Calculated properties

When ordered W$_{0.75}$Mo$_{0.25}$Se$_2$ [Pmm2] (uniaxial [100] strain of +0.8%) is calculated with rev-vdW-DF2, the hole conductivity effective mass (directional harmonic mean) is 0.916 m_0, the strain energy is 0.642 meV/atom and the uniaxial stress σ (positive in tension) is 1.342 GPa.
When matlockite-type lanthanum oxide chloride is calculated with DFT-PBE (remark: without LO-TO splitting), the top zone-centre optical mode is 448 1/cm.
When Ge3Si [P63mc] is calculated with RPBE, the formation enthalpy is 0.0 eV per atom.
When V2CO [P-6m2] is calculated with BLYP (remark: doubtful), the N(E) within ~0.2 eV of E$_F$ is 0.171 states/eV per atom.
When Sr$_2$HfSnO$_6$ [C2/m] is calculated with MS2, the mean atomic volume is 13 Å³ per atom.
We ran DFT-PBE on LiBiZr$_2$O$_6$ [P4/mmm] and found that its formation enthalpy is -2.4 eV per atom.
We ran r2SCAN+rVV10 on Zr$_3$NbMo$_2$N$_6$ [Cm] and found that its N(E) within ~0.4 eV of E$_F$ is 0.232 states/eV per atom.
We ran HSE06@PBE on Cs2Se [P63/mmc] (at 0.5 GPa) and found that its calculated band-gap energy is 2.8 eV.
We ran optB88-vdW on ordered SnS$_{1.4}$Se$_{0.6}$ [P3m1] (remark: doubtful: it includes the strain energy of another functional's geometry) and found that its formation enthalpy is -0.5 eV per atom.
When Au$_2$CuSn$_3$ [P6$_3$/mmc] (-0.75% (0001) biaxial strain) is calculated with DFT-PBE, the N(E) within ~0.4 eV of E$_F$ is 0.336 states/eV per atom.
When ordered Na$_2$S$_{0.5}$Se$_{0.5}$ [P4/mmm] (-2% (001) biaxial strain) is calculated with DFT (LDA), the conduction-band effective mass is 0.24 m_0.
We ran DFT-PBEsol on CoNi$_2$Si$_6$ [P-3m1] (-3% (0001) biaxial strain) and found that its mean atomic volume is 12 Å³ per atom.
When Nb$_3$W$_4$Mo [Cmm2] (+2% (001) biaxial strain) is calculated with PET-OMat-S (machine-learned potential), the mean atomic volume is 17 Å³ per atom.
We ran PET-OMat-S (machine-learned potential) on WMo$_2$N$_3$ [P-6m2] and found that its formation enthalpy is -0.3 eV per atom.
We ran DFT-PBEsol on LuScPCl [R3m] and found that its formation enthalpy is -1.5 eV per atom.
We ran PET-OMat-S (machine-learned potential) on Na3As-type trisodium antimonide (uniaxial [1-100] strain of +3%) and found that its strain energy is 2.398 meV/atom and its uniaxial stress σ (positive in tension) is 0.797 GPa.
We ran PBE+D3(BJ) on 1T-tin(IV) sulfide and found that its mean atomic volume is 23 Å³ per atom.
When Rb$_2$TeBrF$_6$ [Fm-3m] is calculated with optB88-vdW, the mean atomic volume is 24 Å³ per atom.
We ran PET-OMAD-S (machine-learned potential) on AuCu$_2$ [P-3m1] (uniaxial [0001] strain of -2%) and found that its mean atomic volume is 14 Å³ per atom.
We ran PBE+D3(BJ) on orthorhombic silicon(IV) sulfide and found that its mean atomic volume is 24 Å³ per atom. Experimentally, it has a volume of 24.65 Å³/atom (diffraction).
We ran GFN1-xTB (tight binding) on zinc blende cuprous chloride [F-43m] (uniaxial [110] strain of +1.5%) (remark: without LO-TO splitting) and found that its top zone-centre optical mode is 219 1/cm. In experiments on unstrained CuCl (F-43m), the highest zone-centre phonon is 173 cm⁻¹ (single crystal, 80 K, Raman).
We ran MACE-MPA-0 (machine-learned potential) on ordered Ta$_{0.25}$Nb$_{0.75}$P [C2] and found that its formation enthalpy is -0.9 eV per atom.
We ran DFT-PBEsol on TaO$_2$F (tantalum dioxide fluoride) [P4/mmm] (remark: doubtful) and found that its conduction-band effective mass is 0.50 m_0.
When 8H-zinc(II) sulfide [P6$_3$mc] (-1.5% biaxial (10-10) strain at constant perpendicular cell length) is calculated with DFT (LDA), the conduction-band effective mass is 0.16 m_0. When unstrained ZnS (phase not stated) is measured, the electron mass is 0.28 m_e (at Γ).
We ran LAK on NbVSi$_2$ [Cmmm] and found that its DOS at E$_F$ is 0.588 states/eV per atom and its ⟨v$_F$⟩ is 5.400 10⁵ m/s.
We ran DFT-PBEsol on MnNiC$_2$O$_6$ [R-3] and found that its crystal density is 4.151 g/cm^3, its average nearest-neighbor distance is 1.454 Å, its unit-cell edge length a is 4.652 Å, its lattice parameter c is 14.96 Å and its mean Ni-site bond distance (CN = 6) is 2.060 Å.
We ran PET-OMat-S (machine-learned potential) on NaOH [R3m] (+2.25% shear strain between [0001] and [11-20]) and found that its strain energy is 0.375 meV/atom and its shearing stress (τ) is 0.507 GPa.
We ran DFT (LDA) on ordered Hf$_{0.75}$Zr$_{0.25}$O$_2$ [Pmm2] (uniaxial [010] strain of +3%) and found that its calculated band-gap energy is 4.2 eV.
When a sheet of Ni2SeTe (-1.2% uniaxial strain along a shortest lattice vector) is calculated with DFT-PBEsol, the N(E) within ~0.2 eV of E$_F$ is 0.899 states/eV per atom, the strain energy is 0.824 meV/atom and the 2D uniaxial stress σ (positive in tension) is -0.515 N/m.
When rutile germanium oxide [P4$_2$/mnm] (-2% (001) biaxial strain) is calculated with DFT-PBEsol, the calculated band-gap energy is 1.7 eV. In the lab, unstrained GeO2 (rutile, P42/mnm) shows a band gap of 4.68 eV.
We ran r2SCAN+rVV10 on Ru3RhCo2Al6 [Cmmm] (+1.6% biaxial strain in the (001) plane, other dimensions held) and found that its N(E) within ~0.4 eV of E$_F$ is 0.545 states/eV per atom.
When Ba$_2$ZrTiO$_6$ [P4mm] is calculated with rigid-ion Morse (force field) (remark: doubtful), the mean atomic volume is 14 Å³ per atom.